## ordered Na0.25Li0.75F in R-3m, No. 166
r²SCAN results
crystallographic density Dx: 2.78 g/cm³
E_hull (compound itself excluded from the hull): 32 meV atom⁻¹
E_coh per atom: 4.25 eV atom⁻¹

## CsAsF6 in R-3m, No. 166
PBE results
magnetic moment per atom: 0.0 μB per atom

## CuFeS2 in I-42d
r²SCANh results
r2SCANh band gap: 1.31 eV
ΔEg (smallest vertical gap minus band gap, r²SCANh): 0.17 eV
experiment: band gap 0.53 eV

## Au4PdY in R3m, No. 160
r²SCAN results
crystallographic density Dx: 14.37 g/cm³
E_coh per atom: 4.21 eV atom⁻¹
density of states at the Fermi energy: 0.48 per eV per atom

## Rb2Te5 in C2/m, No. 12
r²SCAN results
magnetic moment per atom: 0.0 μB per atom

## NaCu2TiO4 in I-42m
r²SCAN results
maximum magnetic moment on an individual atom: 0.37 Bohr magnetons
μ_0M_s: 0.13 T
magnitude of the spin polarisation P at the Fermi energy: 100 %
energy gain of the FM state over the most stable alternative spin configuration: 1 meV per magnetic atom

## K6Po2Te in P4/nmm, No. 129
r²SCAN+rVV10 results
E_f: -1.1 eV atom⁻¹

## KB2C in I4/mmm
r²SCAN results
bulk modulus B: 59 GPa

## β-HfNI
PBE results
average volume per atom: 23 A^3/atom

## PbTaSe2 in P-6m2
r²SCAN results
average volume per atom: 25 A^3/atom
experiment: volume 23.96 Å³/atom (diffraction)

## Tl4GeTe4 in P-421c, No. 114
r²SCAN+rVV10 results
E_f: -0.2 eV atom⁻¹

## BPO4 in C2221, No. 20
r²SCAN results
E_f: -2.5 eV atom⁻¹

## SrNb2O6 in Pmm2
HSE06 results
E_f: -2.9 eV atom⁻¹

## PtNaAs in P4/nmm, No. 129
r²SCAN results
magnetic moment per atom: 0.0 μB per atom

## NdKS2 in R-3m, No. 166
HSEsol results
average volume per atom: 27 A^3/atom
experiment: volume 27.39 Å³/atom (301 K, diffraction)

## CdAgCsH4 in F-43m, No. 216
AFQMC on cohesion (against r²SCAN) results
AFQMC correction to the cohesive energy: -0.03 eV atom⁻¹